Task: estimate the r²SCAN+rVV10 result for magnesium telluride (space group Fm-3m, No. 225).
Answer: volume per atom 26 Å3/atom
Experimentally, MgTe (P63mc) has a volume of 32.42 Å³/atom (diffraction).